With PET-OMAD-S (machine-learned potential), we obtain for SiC (space group P6₃mc) (+1.6% (0001) biaxial strain) an average volume per atom of 10.6 A^3/atom. Experiment gives unstrained SiC (R3m) a volume of 10.35 Å³/atom (diffraction).
Calculations on Mn3SnN (space group Pm-3m) with HSE06 yield a calculated bandgap energy of 0.00 eV.
Calculations on MnTe (space group P6₃/mmc) (+2% uniaxial deformation along [11-20]) with HSEsol (remark: not the ground state) yield a calculated bandgap energy of 0.00 eV. Measurements on MnTe (P63/mmc) find a band gap of 1.3 eV (roughly, an indirect gap, at liquid-helium temperature, on a bulk sample).
Calculations on AlAgO₂ (space group P6₃/mmc) (+1.5% biaxial (0001) strain at constant perpendicular cell length) with PBEsol yield a calculated bandgap energy of 1.54 eV. In experiments on unstrained AlAgO2 (β, cristobalite type), the band gap is 2.83 eV.
Calculations on Sc₃InO₆ (space group Cm) with SevenNet-0 (machine-learned potential) yield a lowest zone-center optical phonon frequency (negative if imaginary) of 89.43 cm-1.
With PBEsol, we obtain for ordered Hf₀.₄Zr₀.₆O₂ (space group R-3m) (+1% (0001) biaxial strain) an a-axis lattice constant of 3.605 Å, a cell length c of 43.20 Å, a mass per unit volume of 8.099 g/cm³, a mean nearest-neighbor separation of 2.169 Å, a shortest O–neighbor distance in the first coordination shell of 2.150 Å and a maximum first-shell O–neighbour separation r_max of 2.203 Å.
Calculations on Nb₂TaC₃ (space group Immm) (-0.75% uniaxial deformation along [001]) with PW91 yield a D(E) averaged from about 0.2 eV below to about 0.2 eV above EF of 0.338 states/eV per atom.
Calculations on ordered WSe₁.₂₅Te₀.₇₅ (space group P3m1) (-0.5% uniaxial deformation along [1-100]) with LDA yield a hole conductivity effective mass (directional harmonic mean) of 1.034 m0.